DFT results

compound	symmetry	expt.	functional	result
hexagonal ScReSi	P-62m, no. 189	-	DFT (PBE)	atomic volume 16.0 Å^3/atom
cubic Cu<sub>3</sub>VSe<sub>4</sub>	P-43m, no. 215	thermal conductivity 4.27 W/(m K) (295 K, laser flash)	Boltzmann equation in r2SCAN	ratio of coherence conductivity κ<sub>c</sub> to total lattice thermal conductivity κ<sub>L</sub> at 300 K (BTE with the r2SCAN functional) 1 %; BTE-calculated mean phonon thermal conductivity κ<sub>ph</sub> at 300 K using the r²SCAN functional 7.08 W/(m·K); lattice thermal conductivity anisotropy ratio κ<sub>max</sub>/κ<sub>min</sub> at 300 K (BTE, r2SCAN) 1.00; lattice contribution to the thermal conductivity along the least conducting axis at 300 K, calculated by solving the BTE with the r²SCAN functional 7.08 W/(m·K); mean relative phonon linewidth at 300 K (BTE, r2SCAN) 1.3 %
monoclinic K<sub>3</sub>Na<sub>2</sub>ThP<sub>3</sub>	C2/m, no. 12	-	r2SCAN+rVV10	ΔH<sub>f</sub> -0.70 eV per atom
cubic OsBe	Pm-3m, no. 221	-	r2SCAN meta-GGA	ΔH<sub>f</sub> -0.01 eV per atom